First-principles data

When AgCNO (space group P2_1/m, No. 11) (+1% (001) biaxial strain) is calculated with r2SCAN+D3(BJ) (remark: without LO-TO splitting), the highest-frequency Γ mode without LO–TO splitting is 2241 cm-1. In the lab, unstrained AgCNO (P21/m) shows a highest zone-centre phonon of 2152 cm⁻¹ (powder, FT-IR absorption).

We ran r2SCAN+SOC on AlPdTiZn (space group F-43m, No. 216) and found that its electronic density of states near the Fermi level (within about 0.2 eV) is 0.461 states/eV per atom and its Fermi velocity averaged over the Fermi surface is 4.325 10⁵ m/s.

When CdBiO2I (space group I4mm) is calculated with mBJ, the strong optical absorption onset E_onset at 10 μm⁻¹ is 3.624 eV, the reflectance R at λ = 589 nm is 16.91 %, the refractive index at 589 nm is 2.397, the imaginary part of the refractive index at 589 nm is 0.000, the refractive index at 193 nm is 2.133 and the imaginary part of the refractive index at 193 nm is 1.476.

When Mn2FeNi9 (space group P-3m1) is calculated with PBEsol, the lowest zone-centre optic mode frequency (negative when imaginary) is 132.9 cm-1.

When BGa3N2P2 (space group P-4m2, No. 115) is calculated with HSE06 (remark: doubtful: it includes the strain energy of another functional's geometry), the E_form is -0.35 eV atom⁻¹.

When Pd7Te (space group Fm-3m, No. 225) is calculated with PET-MAD-S 1.6 (machine-learned potential), the E_form is -0.12 eV atom⁻¹.

When La2Na2SSe3 (space group P3m1, No. 156) is calculated with HSE06, the calculated smallest direct gap is 3.173 eV and the hole conductivity effective mass (directional harmonic mean) is 0.762 m_e.

We ran mBJ on MgSc2SeS2Te (space group P1) (remark: doubtful) and found that its hole conductivity effective mass (directional harmonic mean) is 2.406 m_e.

When HfN2OZr (space group I4mm, No. 107) is calculated with WC, the V/N is 17.4 Å³/atom.

We ran r2SCAN on BiPtTe (space group Pmn2_1, No. 31) (under uniaxial strain of +0.8% in the [001] direction) and found that its longest center-to-vertex distance in the Pt coordination polyhedron is 2.798 angstrom and its mean transverse normal strain is -0.272 %.

When GaAlN2 (space group P3m1) is calculated with r2SCAN0, the calculated energy gap is 5.25 eV.

We ran HSE06 on NaLiBe2Bi2 (space group P-3m1) and found that its calculated energy gap is 0.79 eV.

When CdLiNbPt (space group F-43m, No. 216) (lattice parameters set to LiNbPtZn values) is calculated with rSCAN, the calculated energy gap is 0.79 eV.

We ran HSE06 on C3Mg2 (space group C2/m, No. 12) and found that its E_form is 0.17 eV atom⁻¹. As measured, C3Mg2 (Pnnm) has a formation enthalpy of 79.5 kJ/mol (298 K).

When Mg3STe2 (space group Imm2, No. 44) is calculated with PET-OMAD-S (machine-learned potential), the V/N is 29.3 Å³/atom.

When ZnSiS3 (space group R-3) is calculated with PBEsol (remark: doubtful), the hole conductivity effective mass (directional harmonic mean) is 0.607 m_e.

When ordered Cu5Sn0.5Ge0.5 (space group C2/m, No. 12) is calculated with r2SCAN, the electronic density of states near the Fermi level (within about 0.4 eV) is 0.276 states/eV per atom, the maximum phonon frequency at Γ (simulation cell) is 239.7 cm-1 and the energy of mixing ΔE_mix (reference states: Cu5Ge and Cu5Sn, both in space group Cmmm) is 7.164 meV/atom.

We ran LDA on CGe3Si2 (space group Imm2, No. 44) ((001) plane strained biaxially by +1%, remaining dimensions unchanged) and found that its electronic density of states near the Fermi level (within about 0.2 eV) is 0.042 states/eV per atom.

We ran SevenNet-0 (machine-learned potential) on AgBaSi3 (space group I4mm, No. 107) and found that its K0 is 65 GPa.

When HfSiTi (space group I4/mmm, No. 139) is calculated with r2SCAN, the V/N is 17.1 Å³/atom.

We ran HISS on rock-salt GaTe and found that its electronic density of states near the Fermi level (within about 0.4 eV) is 0.369 states/eV per atom.

When F2OSe (space group Pca2_1, No. 29) (at 2 GPa) is calculated with rVV10 (remark: without LO-TO splitting), the highest-frequency Γ mode without LO–TO splitting is 858 cm-1.

We ran PBEsol on AsPdSc (space group F-43m, No. 216) (remark: without LO-TO splitting) and found that its highest-frequency Γ mode without LO–TO splitting is 235 cm-1.

When AuGeSr2 (space group Amm2, No. 38) (lattice parameters set to Sr2IrGe values) is calculated with r2SCAN, the electronic density of states near the Fermi level (within about 0.2 eV) is 0.623 states/eV per atom, the Fermi velocity averaged over the Fermi surface is 3.768 10⁵ m/s, the direction-averaged Drude plasma frequency is 3.301 eV and the ρ0λ averaged over transport directions is 22.10 10⁻¹⁶ Ω m².

We ran M06-SX on ScTa5 (space group P-62m, No. 189) and found that its calculated energy gap is 0.00 eV.

We ran PET-OMAD-S+D3(BJ) (machine-learned potential) on AlGaMgS3Te (space group P1, No. 1) and found that its E_form is -0.94 eV atom⁻¹.

When Cs2MgPbTe4 (space group I-42m) is calculated with r2SCAN, the D_calc is 5.126 g/cm^3, the average nearest-neighbor distance is 3.096 angstrom, the a-axis lattice constant is 9.288 angstrom, the cell length c is 7.569 angstrom and the mean distance between the lead site and the 4 closest atoms is 2.872 angstrom.

We ran MACE-MPA-0 (machine-learned potential) on MgCu2SiSeTe3 (space group Cm) and found that its V/N is 27.0 Å³/atom.

When GaIr2Ti (space group I4/mmm, No. 139) is calculated with vdW-DF, the electronic density of states near the Fermi level (within about 0.2 eV) is 0.257 states/eV per atom and the Fermi velocity averaged over the Fermi surface is 7.204 10⁵ m/s.

When Pb6Se7Zn (space group I4/mmm, No. 139) is calculated with SevenNet-0 (machine-learned potential), the E_form is -0.53 eV atom⁻¹.

We ran HSE06 on BaY (space group P-6m2, No. 187) and found that its electronic density of states near the Fermi level (within about 0.2 eV) is 1.592 states/eV per atom and its Fermi velocity averaged over the Fermi surface is 2.051 10⁵ m/s.

When RhSiTi (space group P6_3/mmc, No. 194) is calculated with PET-OMAD-S (machine-learned potential), the K0 is 187 GPa.